First-principles data

crystal & space group & method & result & experiment \\
\hline
Li2WSiO6 & R3 & r²SCAN & theoretical density 6.01 g cm⁻³; energy above the convex hull of competing phases 104 meV/atom; cohesive energy E_c 5.78 eV atom⁻¹ & - \\
ZnOsS3 & Pmc21 & r²SCAN & theoretical density 6.47 g cm⁻³; cohesive energy E_c 4.08 eV atom⁻¹ & - \\
TiVO4 & Cmc21 & r²SCAN+rVV10 & E_f -2.99 eV atom⁻¹ & - \\
BiMg2AlSe5 & P3m1 & r²SCAN & r2SCAN-calculated ε_inf 7.22 & - \\
rutile-type manganese(II) fluoride & - & r²SCAN+U, by a search for non-collinear orders & total magnetization from a noncollinear calculation 0.00 μB per formula unit & - \\
BiCdO2I & P4mm & r²SCAN+D4 & theoretical density 6.97 g cm⁻³ & - \\
CaPt(BO3)2 & R-3 & r²SCAN+rVV10 & magnetic moment per atom 0.00 Bohr magnetons per atom & - \\
Rb9Te10 & P2/m & r²SCAN+rVV10 & V/N 39.7 Å³ per atom & - \\
red bronze KMo3O9 & C2/m & r²SCAN+rVV10 & V/N 13.2 Å³ per atom & volume 13.59 Å³/atom (diffraction) \\
GdCoIr4 & P63/mmc & r²SCAN & magnetic moment per atom 0.00 Bohr magnetons per atom & - \\
Sr7Mn2O10 & R-3m & r²SCAN & magnetic moment per atom 0.00 Bohr magnetons per atom & - \\
Mg2PdF6 & P-31m & r²SCAN+rVV10 & bulk modulus B 42 GPa & - \\
Li2V3O7 & P1 & HSE & V/N 10.3 Å³ per atom & - \\
LaPtSi3 & I4mm & r²SCAN & shear modulus μ 64 GPa; elastic modulus 164 GPa & - \\
Eu3SnI8 & P1 & r²SCAN+rVV10 & E_f -1.50 eV atom⁻¹ & - \\
Na2ZnGeO4 & I-42m & r²SCAN & theoretical density 3.96 g cm⁻³; cohesive energy E_c 4.18 eV atom⁻¹ & - \\